DFT results

compound	space group	case	functional	result	expt.
(010)-oriented double perovskite lanthanum zinc titanate surface	-	t_film = 8.4 Å	HSE12s	calculated smallest valence-to-conduction band gap at the same k-point 4.998 eV	bulk La2ZnTiO6 (P21/c): band gap 3.9 eV (powder, diffuse reflectance)
dimagnesium silicide (Mg₂Si)	P6̄2m, #189	neutral Siᵢ, supercell of 54 atoms	DFT (r2SCAN)	largest displacement of a host atom 1.785 Å	-